First-principles data

r²SCAN predicts that Ba<sub>2</sub>La<sub>2</sub>MgTi<sub>3</sub>O<sub>12</sub> [P1] has a mass per unit volume of 6.04 g/cm3, an energy relative to competing phases of 35 meV per atom and an atomisation energy per atom of 6.53 eV atom⁻¹.
r²SCAN gives CaIr<sub>2</sub>O<sub>6</sub> [P-31m] (remark: the magnetic order is undecided) a largest atom-resolved magnetic moment of 0.73 Bohr magnetons and a μ<sub>0M</sub> of 0.00 T.
HSE06 predicts that LuCuW<sub>2</sub>O<sub>8</sub> [P2/c] has a calculated bandgap of 2.0 eV.
r²SCAN predicts that Cu<sub>5</sub>ZnP [P4/mmm] has a bulk modulus of 138 GPa.
r²SCAN predicts that La<sub>5</sub>As<sub>4</sub>S [I4/m] (spin-orbit: if heavy) has a r2SCAN resistivity of a square wire of width 8 nm at 300 K, including any spin-orbit correction of 56.7 μΩ-cm.
Boltzmann equation in r2SCAN gives zinc monoxide [F-43m] a relative coherence contribution to the lattice thermal conductivity at 300 K (BTE, r2SCAN) of 1.00 %, a max/min LTC anisotropy at 300 K (DFT-r2SCAN + BTE) of 1.00, a κ<sub>lat</sub> along the lowest-conductivity axis (T = 300 K, BTE, r²SCAN) of 52.96 W m-1 K-1, a mean relative spectral width of the phonon modes at 300 K from Boltzmann transport theory at the r²SCAN level of 0.70 % and an isotropic average of the lattice thermal conductivity at 300 K at the r2SCAN level of 52.96 W m-1 K-1. Experimentally, ZnO (P63mc) has a thermal conductivity of 60 W/(m K) (300 K).
r²SCAN predicts that the Ta<sub>2</sub>Ga (211) surface [I4/mcm] has a γ<sub>surf</sub> of 2.6 J m-2.
Meep, on r2SCAN predicts that BaCd<sub>4</sub>Ge<sub>2</sub> [Cmmm] has a wire grid polarizer contrast ratio at 193 nm of 2.8 dB and a transmittance of the wire-grid polariser at a wavelength of 193 nm of 23 %.
r2SCAN+rVV10 predicts that the BaSrZn (001) surface [P4/nmm] has a vacuum work function of 2.6 eV.
r²SCAN predicts that Sr10(PO4)6S [P-3] has a mean atomic volume of 15 Å³/atom. In experiments on it, the volume is 14.65 Å³/atom (diffraction).
r²SCAN predicts that HfCuGa [P63/mmc] has a mass per unit volume of 10.81 g/cm3, an energy relative to competing phases of 44 meV per atom, an atomisation energy per atom of 4.79 eV atom⁻¹ and a density of states at the Fermi energy of 0.63 per eV per atom.
r2SCAN+rVV10 gives MgZn<sub>2</sub>As<sub>2</sub> [P-3m1] a mean atomic volume of 19 Å³/atom.